First-principles data

Crystal, Symmetry, System, Method, Remark, θ_D from elastic constants [K], lab value
Li2CdSiSe4, "I-42m, tetragonal", -, PBEsol, -, 218.5, -
RbPH, P1, on the lattice of CsPH, r2SCAN, -, 148.7, -
Ga2AlAs3, "C222, orthorhombic", -, PET-OMat-S (machine-learned potential), -, 337.7, -
Ca2LaPt2PdSn3, Amm2, -, r2SCAN, -, 249.2, -
TaV4Mo, "Cmmm, orthorhombic", -, r2SCAN, -, 345.2, -
MnRuFeAl, F-43m, -, optPBE-vdW, not the ground state, 543.0, -
Nb3C4, "Immm, orthorhombic", -, r2SCAN, -, 572.6, -
In2Ga3As5, Imm2, -, MACE-MPA-0 (machine-learned potential), -, 247.1, -
KTlIn2Cl4, "P2/m, monoclinic", -, PBEsol, -, 139.3, -
Mg2TiPN4, Fmm2, -, MACE-MPA-0 (machine-learned potential), -, 642.8, -
NiTi2S4, "C2/m, monoclinic", -, r2SCAN, -, 483.9, -
Ru2CuAl, P4/mmm, -, r2SCAN, -, 489.0, -
MnP-type palladium monogermanide, "Pnma, orthorhombic", -, r2SCAN, -, 314.0, "Debye temperature 299 K (orthorhombic MnP-type, ceramic, calorimetric, low-temperature specific heat fit below 6 K)"
CdSnCl6, "R-3, rhombohedral", -, PBEsol, -, 223.8, -
CsBe2I5, C2, -, PBEsol, -, 116.9, -
Os9O10, "P-1, triclinic", -, PBEsol, -, 333.1, -
cadmium aluminum oxide, "Imma, orthorhombic", on the lattice of CdFe2O4, HSE03, -, 568.4, -
CuZnInSe3, "Cm, monoclinic", -, r2SCAN, -, 247.2, "CuZnInSe3 (alloy, F-43m): Debye temperature 223 K (calorimetric, fit of Cp/T against T² below 6 K)"
BaHfAs2O8, "P-3m1, trigonal", -, r2SCAN, -, 364.9, -
Zr2BC, "Cmcm, orthorhombic", on the lattice of Zr2BN, r2SCAN, -, 685.9, -
SrC2-II, C2/c, -, PBEsol, -, 260.9, -
SbIr7, "Fm-3m, cubic", -, r2SCAN, -, 396.2, -
RuPd4IrSi3, "Amm2, orthorhombic", -, r2SCAN, -, 338.8, -
Cd4MgZnSe4Te2, "Pmm2, orthorhombic", at 3 GPa, PBEsol, -, 176.4, -
SrSi4O9, "C2, monoclinic", -, HISS, -, 727.5, -
Zn2HgSe2Te, "Cm, monoclinic", -, PBEsol, -, 206.1, -
SrPdCuZn, R3m, -, r2SCAN, -, 239.0, -
ZrPt3, "I4/mmm, tetragonal", -, optB88-vdW, -, 299.3, -
TaW2Ti4Cr2, C2/m, -, PBEsol, -, 308.6, -
4H-elemental silicon, -, -, r2SCAN, -, 659.3, Si (Fd-3m): Debye temperature 625 K (approximate value)
palladium monotelluride, "F-43m, cubic", -, PET-OMAD-S (machine-learned potential), -, 97.11, "PdTe (NiAs-type hexagonal, P63/mmc): Debye temperature 213 K (single crystal, calorimetric, low-temperature specific heat)"
Pd6Pt, "C2/m, monoclinic", -, r2SCAN, -, 253.4, -